Simulation summary

r2SCAN gives orthorhombic rhodium germanide a formation energy of -0.6 eV per atom. When it is measured, the formation enthalpy is -110 kJ/mol, or -0.59 eV per atom (by direct synthesis calorimetry).
rev-vdW-DF2 predicts that zinc indium telluride (I4̄) has a formation energy of -0.3 eV per atom.
r²SCAN+D4 predicts that Pd₃Pb (Pm3̄m) has a formation energy of -0.3 eV per atom. Experimentally, it has a formation enthalpy of -118 kJ/mol (give or take 0.032, by direct synthesis calorimetry).
RPBE gives CdI2-type magnesium iodide (P3̄m1) (remark: it relaxed far from the starting structure) a formation energy of -1.0 eV per atom. In experiments on it, the formation enthalpy is -364.1 kJ/mol (quoted from a thermochemical compilation).
HSE06 predicts that cesium antimony bromide (P3̄m1) has a formation energy of -1.3 eV per atom.
PBE0 predicts that HoAu₂ (I4/mmm) has a formation energy of -0.9 eV per atom.
r2SCAN predicts that spinel cadmium indate (Fd3̄m) has a formation energy of -1.7 eV per atom.
PBEsol predicts that tetragonal lead titanium oxide (P4mm) has a formation energy of -2.4 eV per atom. In the lab, it shows a formation enthalpy of -286.5 kcal/mol (distorted CaTiO3 type, 298 K).
optB86b-vdW gives nickel(II) carbonate (R3̄c) a formation energy of -1.2 eV per atom. As measured, it has a formation enthalpy of -689.1 kJ/mol (single crystal, 298 K).
PBEsol predicts that gallium antimonide-I has a formation energy of -0.1 eV per atom. Experimentally, it has a formation enthalpy of -41.7 kJ/mol (ZnS type, 298 K).
LDA predicts that chalcocyanite (copper sulphate) has a formation energy of -1.4 eV per atom. Experimentally, it has a formation enthalpy of -184.36 kcal/mol, or -1.3324 eV/atom (chalcocyanite).
RPBE gives sperrylite (platinum diarsenide) a formation energy of -0.4 eV per atom. When it is measured, the formation enthalpy is -175.7 kJ/mol (powder, 298 K, torsion effusion decomposition pressures).
B3LYP gives chalcopyrite cadmium germanium arsenide a formation energy of -0.2 eV per atom. In experiments on it, the formation enthalpy is -64.8 kJ/mol.
vdW-DF2 predicts that B1 calcium telluride has a formation energy of -1.8 eV per atom. In experiments on it, the formation enthalpy is -63 kcal/mol, or -1.37 eV/atom.
SCAN gives Na₂Ti₂Sb₂O (I4/mmm) a formation energy of -1.2 eV per atom.
vdW-DF-cx gives L12 PdCu₃ (Pm3̄m) a formation energy of -0.1 eV per atom.
RPA gives AuSe (C2/m) (on the r2SCAN+rVV10 structure) a formation energy of -0.1 eV per atom. Experiment gives it a formation enthalpy of -7.95 kJ/mol, or -0.0412 eV/atom (powder, 298.15 K, Knudsen effusion vapour pressure).
MS2 gives åkermanite (dicalcium magnesium disilicate) a formation energy of -3.0 eV per atom. In the lab, it shows a formation enthalpy of -3865.6 kJ/mol (akermanite, 298 K, calorimetry).
r²SCAN+D3 predicts that η-Ti₄Ni₂O has a formation energy of -1.2 eV per atom.
BLYP predicts that LuFe₂O₄ (R3̄m) has a formation energy of -2.1 eV per atom.
vdW-DF3-opt2 gives rock-salt manganese monoxide a formation energy of -1.4 eV per atom. Experimentally, it has a formation enthalpy of -385 kJ/mol (cubic, 298 K).
LAK gives SmCrO3 (Pnma) a formation energy of -3.2 eV per atom.
optB86b-vdW gives layered LiVO2 (R-3m) a formation energy of -2.4 eV per atom.
PBE0 predicts that UAl3 (Pm-3m) has a formation energy of -0.5 eV per atom. In the lab, it shows a formation enthalpy of -108.4 kJ/mol, or -0.2808 eV/atom (298 K, adiabatic calorimetry).
HSE06 gives zirconium trisulfide (P2₁/m) a formation energy of -1.4 eV per atom. When it is measured, the formation enthalpy is -619.8 kJ/mol (powder, assessed value from Chemical Thermodynamics of Zirconium).
r2SCAN gives rock-salt lithium chloride a formation energy of -2.1 eV per atom. As measured, LiCl (Fm-3m) has a formation enthalpy of -408.5 kJ/mol (compiled standard enthalpy).
optB88-vdW predicts that Na2CdGe2S6 (Cc) has a formation energy of -0.7 eV per atom.
r²SCAN+D4 gives delafossite copper gallium oxide (R3̄m) a formation energy of -1.5 eV per atom.
PBEsol predicts that Ce₈Sb₂S₁₅ (I4₁cd) has a formation energy of -1.7 eV per atom.
SCAN gives vacancy-ordered double perovskite cesium hexabromotellurate (Fm3̄m) a formation energy of -1.2 eV per atom.
LDA gives Na2SrGeS4 (R3c) a formation energy of -1.2 eV per atom.
HSE06+D3 predicts that orthorhombic LuFeO₃ has a formation energy of -2.8 eV per atom.